## FeHgAsO [P4/nmm, no. 129]
r2SCAN meta-GGA results
mean atomic volume: 19.3 A^3/atom

## Li3Sc3SiS8 [R-3m]
r2SCAN meta-GGA results
mean atomic volume: 18.6 A^3/atom

## NaCuCoO4 [P2/m, no. 10]
r2SCAN+U results
mean atomic volume: 10.8 A^3/atom

## Zr3RhSe [Cmcm]
r2SCAN meta-GGA results
mean atomic volume: 20.9 A^3/atom

## La4SbTeS2 [Imma]
r2SCAN+rVV10 results
mean atomic volume: 29.6 A^3/atom

## Sr2Cu3InGa4 [P-4m2, no. 115]
r2SCAN meta-GGA results
mean atomic volume: 19.9 A^3/atom

## Pa2O2SeS2 [R-3m, no. 166]
r2SCAN+rVV10 results
mean atomic volume: 19.4 A^3/atom

## ErPtGe2 [Immm, no. 71]
r2SCAN meta-GGA results
mean atomic volume: 19.0 A^3/atom
expt.: volume 18.74 Å³/atom (diffraction)

## KNiGa2(PO4)3·2H2O [C2/c, no. 15]
r2SCAN+U results
mean atomic volume: 11.3 A^3/atom
expt.: volume 11.28 Å³/atom (150 K, diffraction)

## (C2H6OS)(CHBr3) [Cc]
r2SCAN+rVV10 results
mean atomic volume: 14.2 A^3/atom
expt.: volume 15.42 Å³/atom (225 K, diffraction)

## BaAgPS4 [I-4, no. 82]
r2SCAN+rVV10 results
mean atomic volume: 28.1 A^3/atom

## (NH4)3P3O6N3H3·H2O [P21]
r2SCAN+rVV10 results
mean atomic volume: 8.5 A^3/atom